DFT results

[DFT-r2SCAN] tetragonal Pd4Nb (100) (I4/m, tetragonal), 9.4 Å film: mean distance to the nearest neighbour = 2.688 Å, distance between the film's outermost nuclei = 8.612 Å, shortest distance between two atoms = 2.650 Å
[r2SCAN+SOC] monoclinic ZnSc6Se5 (C2/m, monoclinic), V(Sc)^0 (site 2 of 2), 36-atom cell: density of states within about 0.4 eV of the Fermi level = 0.393 states/eV per atom
[DFT-r2SCAN] tetragonal Pt2RhY (P4/mmm, tetragonal), V(Y)^0, 32-atom cell: mean outward shift of the defect site's first shell of neighbours = -0.130 Å, largest shift of a host atom = 0.134 Å
[HSE12s] Sc2ZrN3 (P-3m1), (11-20) surface, 9.5 Å film: calculated band gap = 0.00 eV
[HSE12] SrO2 (Cmcm), (100) surface, 12.9 Å film: ionization potential = 5.38 eV
[DFT-HSE06] Mg3HgSe4 (P-43m), Ga substituting for Hg, 1 in 4: substitution energy = 0.42 eV
[HISS] CrInS3, V(S)^0 (next to 1 Cr and 2 In) in a sheet, 20-atom cell: calculated widest gap near the Fermi level = 1.658 eV, calculated gap between filled and empty levels = 1.658 eV, net spin moment of the cell = 12 μB, largest spin moment on one atom = 3.060 μB
[r2SCAN+D3(BJ)] monoclinic TiHfSe4 (C2/m, monoclinic) (remark: doubtful: the gap is so narrow that the bands may be crossed or inverted): calculated band gap = 0.07 eV
[DFT-HSE06] tetragonal NiMo2Ti3 (P4/mmm, tetragonal), Cr(Mo), 1 in 8: density of states within about 0.4 eV of the Fermi level = 0.751 states/eV per atom, spin polarisation near the Fermi level = -0.19 %, net spin moment of the cell = 2.392 μB, largest spin moment on one atom = 3.307 μB
[DFT-HSE06] hexagonal Ir6WTa (P-6m2, hexagonal), V(Ir)^0 (site 1 of 2), 24-atom cell: density of states within about 0.4 eV of the Fermi level = 0.336 states/eV per atom
[DFT-r2SCAN] Ta3Mo5C4N4 (Cm), B substituting for C (site 3 of 3), 1 in 8: substitution energy = 0.55 eV
[r2SCAN+D4] Ga2AlTe3 (C2/m), neutral Te vacancy (next to 3 Ga), 36-atom cell, from the pure elements (remark: doubtful: it includes the strain energy of another functional's geometry): defect formation energy = 2.73 eV
[DFT-r2SCAN] MgAu2Sn (Fm-3m), (110) surface, 7.1 Å film: surface energy = 0.53 J/m²
[MACE-MPA-0 (machine-learned potential)] rhombohedral MoVTaC2 (R3m, rhombohedral): bulk modulus = 324 GPa
[r2SCAN+SOC] rhombohedral Rh2V3Ta3 (10-10) (R32, rhombohedral), 6.0 Å film: work function = 4.10 eV
[DFT (LDA)] trigonal Ni2LaMgP2 (11-20) (P-3m1, trigonal), 4.0 Å film (remark: doubtful: it includes the strain energy of another functional's geometry): surface energy = 1.23 J/m²
[DFT-PBEsol] trigonal In2RuY6 (P31m, trigonal), Gd(Y) (14-fold site), 1 in 18: density of states within about 0.4 eV of the Fermi level = 1.215 states/eV per atom, spin polarisation near the Fermi level = 0.40 %, net spin moment of the cell = 7.829 μB, largest spin moment on one atom = 7.070 μB
[DFT-PBEsol] GeSi3 (P3m1), neutral Si vacancy (site 3 of 6), 32-atom cell: mean outward shift of the defect site's first shell of neighbours = -0.177 Å, largest shift of a host atom = 0.559 Å
[DFT-PBEsol] tetragonal V4K3CsN8 (P-4m2, tetragonal): energy of formation = -0.84 eV per atom
[DFT-PBEsol] monoclinic GaAl3Lu4C4 (Cm, monoclinic): volume = 14.9 Å³ per atom
[DFT-PBEsol] tetragonal Co2PrSi2 (100) (I4/mmm, tetragonal), 5.8 Å film: calculated band gap = 0.00 eV
[DFT-r2SCAN] trigonal La2Sr (10-11) (P-3m1, trigonal), 15.5 Å film: surface energy = 0.61 J/m²
[HSE03] tetragonal Sr8AsP5 (I-4, tetragonal), Ca(Sr) (site 1 of 2), 12.5% Ca: density of states within about 0.4 eV of the Fermi level = 0.757 states/eV per atom
[PET-OMAD-S (machine-learned potential)] Zr2ZnIn (Pmmm), (110) surface, 7.4 Å film: surface energy = 1.47 J/m²
[MACE-MPA-0 (machine-learned potential)] rhombohedral ZnMg5S5Se (R3, rhombohedral): shear modulus (Hill average) = 19.99 GPa, Young's modulus (Hill average) = 53.40 GPa, elastic constant C11 = 83.28 GPa, elastic constant C12 = 45.94 GPa, elastic constant C13 = 38.21 GPa, elastic constant C33 = 78.46 GPa
[DFT-PBEsol] W6Mo (I4/mmm): bulk modulus = 318 GPa
[r2SCAN+D3(BJ)] monoclinic Sn3HfS5Se3 (Pm, monoclinic), free-standing 2D crystal, 2 layers: hole mass (harmonic mean over directions) = 0.324 m_e
[rVV10] monoclinic Sn2Zr2S7Se (Pm, monoclinic), free-standing 2D crystal, 2 layers: calculated band gap = 0.21 eV
[PBE0] α-V2Zn3O8, Cd(Zn) (site 1 of 2), 1 in 6: calculated widest gap near the Fermi level = 5.278 eV, calculated gap between filled and empty levels = 5.278 eV [measured: undoped V2Zn3O8 (Cmce): band gap = 2.96 eV (powder, UV-vis absorption edge with integrating sphere)]
[SevenNet-0 (machine-learned potential)] MnRu2Sn (Fm-3m), (110) surface, 4.3 Å film (remark: not the ground state): surface energy = 1.66 J/m²
[DFT-r2SCAN] tetragonal Co4Rh (110) (I4/mmm, tetragonal), 7.2 Å film: density of states within about 0.2 eV of the Fermi level = 0.881 states/eV per atom, spin polarisation near the Fermi level = -62.09 %, largest spin moment on one atom = 2.142 μB
[DFT-r2SCAN] beta-Nb2C, B(C) (site 1 of 2), 16.7% B: lattice constant a = 5.452 Å, lattice constant c = 4.977 Å, mean distance from the doped site to its 6 nearest neighbours = 2.258 Å, change in volume per atom = 1.375 %